Simulation summary

When ZrFe2Cu (#160) is calculated with r2SCAN meta-GGA, the V/N is 14.1 Å3/atom. When Ag2NbO3 (#147) is calculated with r2SCAN meta-GGA, the V/N is 14.4 Å3/atom. We ran r2SCAN+rVV10 on SbICl2 (#2) and found that its V/N is 34.8 Å3/atom. When Nb2Te5 (#62) is calculated with r2SCAN+rVV10, the V/N is 27.9 Å3/atom. We ran r2SCAN+rVV10 on CSb3 (#150) and found that its V/N is 25.4 Å3/atom. When CsBiSe3 (P1) (no spin) is calculated with r2SCAN meta-GGA, the V/N is 37.4 Å3/atom. When TaMoO4 (#2) is calculated with r2SCAN meta-GGA, the V/N is 11.5 Å3/atom. We ran HSE06+D3 on Tl6Se2S (#147) and found that its V/N is 28.8 Å3/atom. When Pb5O4 (#59) is calculated with r2SCAN+rVV10, the V/N is 21.1 Å3/atom. When NiZnAsBr (#156) is calculated with r2SCAN+rVV10, the V/N is 18.4 Å3/atom. When TmCuO3 (#62) is calculated with r2SCAN+U, the V/N is 10.4 Å3/atom. When Cu2Au2O3 (#141) is calculated with r2SCAN+rVV10, the V/N is 13.1 Å3/atom. Experiment gives La2MoO6 (I-42m) a volume of 14.85 Å³/atom (diffraction). We ran r2SCAN meta-GGA on La2MoO6 (#15) (spin polarisation off) and found that its V/N is 13.6 Å3/atom. We ran r2SCAN+rVV10 on Ba5Bi2O2 (P4/mmm) and found that its V/N is 33.9 Å3/atom. We ran r2SCAN meta-GGA on Al2ZrN3 (Immm) and found that its V/N is 9.8 Å3/atom. We ran r2SCAN meta-GGA on Sr4Mo4O11 (#32) and found that its V/N is 15.1 Å3/atom.